First-principles data

- CoTe2, (010) film, ~9 Å thick: DFT (PBE) unit cell dimension a 3.939 Å, lattice parameter b 5.358 Å, average nearest-neighbor distance 2.513 Å, separation of the outermost nuclei along the surface normal 8.173 Å
- WMoS4, sheet: DFT (PBE) electron affinity (EA) 3.99 eV
- rhombohedral BiSbTe3 (space group R3m, no. 160), sheet, 3-layer slab: PBE+D3 calculated Eg 0.39 eV
- (100) monoclinic InGaO3 surface (space group C2/m, no. 12), thickness t = 12.7 Å: HSE06@PBE electron affinity (EA) 4.56 eV
- hexagonal YSc3B8 (space group P6/mmm, no. 191), neutral scandium vacancy (V_Sc), 24-atom supercell, elemental reference states: DFT (PBEsol) defect formation enthalpy ΔHf 5.56 eV
- rhombohedral GaS (space group R-3m, no. 166): PBE+D3(BJ) cell volume per atom 21.5 Å^3/atom [expt.: GaS (P63/mmc): volume 21.57 Å³/atom (diffraction)]
- trigonal VS2 (space group P-3m1, no. 164), sheet, 1 layer thick: r²SCAN+D3(BJ) energy of cleavage 0.50 J/m^2
- orthorhombic Si2GeO6 (space group C222, no. 21): DFT (PBE) cell volume per atom 14.9 Å^3/atom
- chalcopyrite ZnGeP2 (space group I-42d, no. 122), neutral copper in an interstitial position (Cu_i), 32 atoms per supercell: r2SCAN meta-GGA maximum host-atom displacement 0.087 Å
- orthorhombic CsYZnTe3 (space group Cmcm, no. 63): DFT (PBE) cell volume per atom 37.6 Å^3/atom [expt.: volume 35.46 Å³/atom (153 K, diffraction)]
- HfTe2 (space group P-3m1), sheet, 4 layers: PBE+D3(BJ) average nearest-neighbor distance 2.872 Å, separation of the outermost nuclei along the surface normal 23.41 Å, average interlayer distance d 6.599 Å
- cubic NaLi3TiSe4 (space group P-43m, no. 215): r2SCAN meta-GGA (remark: doubtful) electron effective mass m* 2.27 m₀
- trigonal InGaSe2 (space group P-3m1, no. 164): DFT-LDA electron effective mass m* 0.07 m₀
- tetragonal Pt5CdAs (space group P4/mmm, no. 123): DFT (PBEsol) (remark: doubtful) average DOS within approximately ±0.4 eV of the Fermi level 0.437 states/eV per atom
- trigonal ZrSiC2 (space group P3m1, no. 156), substitutional vanadium impurity at the silicon site (site 2 of 2), 1/8 substitution: DFT (PBE) substitutional energy 0.63 eV
- CuSe2 (space group Pnnm), (100) surface, 7.5 Å film: DFT-LDA average DOS within approximately ±0.2 eV of the Fermi level 0.580 states/eV per atom
- InPb4Te5 (space group I4/mmm): r²SCAN+SOC average DOS within approximately ±0.2 eV of the Fermi level 0.195 states/eV per atom
- trigonal Ta6C2N (space group P312, no. 149): r2SCAN meta-GGA formation enthalpy -0.80 eV atom⁻¹
- SnGeSe4, sheet: DFT (PBE) electron affinity (EA) 5.57 eV
- MnCo (space group P-6m2), (11-20) surface, 3.7 Å film: WC (remark: doubtful) average DOS within approximately ±0.2 eV of the Fermi level 2.314 states/eV per atom
- (0001) β-Ge3N4 surface, thickness t = 6.2 Å: DFT (PBEsol) surface energy σ 2.08 J/m^2
- (100) t-HfO2 surface, thickness t = 10.8 Å: DFT (PBE) ionization potential (IP) 5.83 eV
- monoclinic SiGe3O8 (space group C2, no. 5), substitutional boron impurity at the silicon site (B_Si), 1/4 substitution: DFT (PBEsol) calculated width of the largest electronic gap close to EF 3.356 eV, calculated energy gap between occupied and unoccupied states 0.347 eV
- Bi2Sb2Se3Te3 (space group Cm): r²SCAN+D3(BJ)-ATM electron effective mass m* 0.17 m₀